Computed values

Calculations on Li4NI (P4/nmm) with rev-vdW-DF2 yield a theoretical smallest valence-to-conduction band gap at the same k-point of 0.455 eV.
With DFT (LDA), we obtain for K2ZnSe2 (Ibam) (with the lattice vectors of K2MnSe2) a theoretical smallest valence-to-conduction band gap at the same k-point of 1.955 eV. Experimentally, unstrained K2ZnSe2 (Ibam) has a band gap of 3.4 eV (powder, diffuse reflectance).
Calculations on Sr2LaNbO6 (C2/m) (with the lattice vectors of Ba2LaNbO6) with DD-r2SCANH yield a theoretical smallest valence-to-conduction band gap at the same k-point of 5.436 eV.
Calculations on arsenic monoselenide (P21/c) (4 GPa) with HSE06+D3(BJ) yield a theoretical smallest valence-to-conduction band gap at the same k-point of 1.652 eV.